crystal & space group & case & observed & functional & cell volume per atom [Å³ per atom] \\
\hline
HfV3Si8 & Amm2 & - & - & DFT (PBEsol) & 13.5 \\
LiSb$_3$O$_8$ & No. 14 & at 6 GPa & LiSb3O8 (P21/c) at ambient pressure: volume = 11.20 Å³/atom (diffraction) & PET-OMat-S (machine-learned potential) & 11.3 \\